Formula; Symmetry; System; Functional; Result; experimental value
B4N2PAs; R3m; -; HSE06 hybrid DFT; calculated smallest direct gap 1.616 eV; -
rutile-type IrO₂; -; uniaxially strained by +1.5% along [001]; DFT (PBEsol); "phonon-limited in-plane resistivity ρ_ab at 300 K 6.985 μΩ·cm; ρ_ph(300 K) along c 10.79 μΩ·cm; electron-phonon mass enhancement parameter λ 0.153; mean free path of electrons at 300 K 16.54 nm"; unstrained IrO2 (rutile, P42/mnm): resistivity 28 μΩ cm (single crystal, in the basal plane, 300 K, resistivity), resistivity 49 μΩ cm (single crystal, along c, 300 K, resistivity)
AlAsB₃Sb₃; R3m; -; DFT (PBEsol); E_form 0.37 eV per atom; -
NiPtSi₄; R-3m; -; r2SCAN meta-GGA; c-axis resistivity scaling figure of merit (ρ_0λ) 18.01 10⁻¹⁶ Ω m²; -